DFT results

- CsNb3O6 in R-3: DFT (r2SCAN) mean atomic volume 17.2 Å3/atom
- TaNiPd in P4/nmm: DFT (r2SCAN) mean atomic volume 14.4 Å3/atom
- NbSiBi in P4/nmm: DFT (r2SCAN) mean atomic volume 19.6 Å3/atom
- Ba4Fe3Ti(SO4)8 in P-1: r2SCAN+U mean atomic volume 13.8 Å3/atom
- NiMnF8 in P2/c: r2SCAN+rVV10 mean atomic volume 10.8 Å3/atom
- Lu6Fe4Pd5 in Cmmm: DFT (r2SCAN) mean atomic volume 18.7 Å3/atom
- CrB in Cmcm: DFT (r2SCAN) mean atomic volume 8.3 Å3/atom [expt.: volume = 8.55 Å³/atom (diffraction)]
- NaHoO2 in R-3m: DFT (r2SCAN) mean atomic volume 13.6 Å3/atom
- LiBaPd in P4/nmm: DFT (r2SCAN) mean atomic volume 26.1 Å3/atom
- CrZr2VN4 in Imma: DFT (r2SCAN) mean atomic volume 10.6 Å3/atom
- low-temperature Co3Sn2: DFT (r2SCAN) mean atomic volume 15.3 Å3/atom
- Al3Si2C2N3 in R3m: HSEsol mean atomic volume 10.2 Å3/atom
- Hf4N3 in R3m: DFT (r2SCAN) mean atomic volume 13.2 Å3/atom
- Rb3GdHf2O4N2 in C2/m: DFT (r2SCAN) mean atomic volume 16.3 Å3/atom
- LiFe3Rh4 in Im-3m: DFT (r2SCAN) mean atomic volume 13.1 Å3/atom
- Ac2PoO2 in I4/mmm: DFT (r2SCAN) mean atomic volume 25.5 Å3/atom